compound & space group & system & method & remark & result \\
\hline
Rb₂Ti₆O₁₃ & C2/m & V_O⁰ center & r2SCAN & - & vacancy-induced change in total magnetic moment 0.00 μ_B \\
Ca₂Hf₇O₁₆ & R-3 & - & r2SCAN+rVV10 & - & total magnetic moment per atom 0.00 μ_B/atom \\
ZrRhSb & F-43m & - & r2SCAN & - & total magnetic moment per atom 0.00 μ_B/atom \\
beta-InSe(0001) surface & - & - & LDA & - & surface energy γ 0.08 J m⁻² \\
AgCuZnSiTe₄ & I-4 & V_Zn⁰ center, under zinc-rich conditions & r2SCAN+rVV10 & - & defect formation enthalpy ΔHf 1.31 eV \\
YTaGe(001) surface & P4/nmm & - & LDA & - & WF 2.65 eV \\
Cu₂InAlSe₂S₂(100) surface & P1 & - & r2SCAN+rVV10 & - & surface energy γ 0.62 J m⁻² \\
Pd6AuZn & C2/m & - & r2SCAN & - & bulk modulus B0 174 GPa \\
MoSeS & P-3m1 & Ge_S center & r2SCAN+rVV10, against HSE06's band edges & - & EA − EV 0.59 eV; depth ΔE of the deepest defect level from the closer of Ec and Ev 0.59 eV; defect emission peak energy 0.63 eV; classical capture barrier 1.42 eV \\
YNiAl & P-62m & - & r2SCAN & - & modulus of rigidity 38 GPa; Young's modulus E 101 GPa \\
Cd₄ZnO₅ & R3m & - & r2SCAN+rVV10 & - & ρ 6.52 g cm⁻³; energy relative to competing phases 139 meV atom⁻¹; cohesive energy per atom 3.37 eV/atom \\
NaMoN₂(100) surface & Pbca & - & r2SCAN & - & WF 3.42 eV \\
olivine-type Mg₂SiS₄ & - & - & a hybrid's calculation of manganese's light (HSE06 ΔSCF on r2SCAN+U's structure, scaled to measurement) & - & photon energy of Mn(II) emission 1.785 eV \\
Sn₂Sb₂Te₅ & P-3m1 & - & vdW-DF-cx & - & theoretical difference between the minimum direct gap and the fundamental band gap of the freestanding monolayer 0.07 eV; depth of the highest occupied state below the vacuum level in an isolated layer 4.816 eV; vacuum level offset ΔE_vac between the two sides of an isolated layer 0.00 eV; theoretical ΔEg (free-standing 1L − bulk) 0.49 eV; 2D magnetization M2D of a freestanding layer 0 μB per nm² \\
NdMg₂Ga₄ & Immm & - & r2SCAN & 4f moments left out & total magnetic moment per atom 0.00 μ_B/atom \\
GeSiSe₃ & C2/m & - & HSE06 & - & theoretical minimum direct band gap 1.46 eV; theoretical SOC-corrected band gap 1.42 eV \\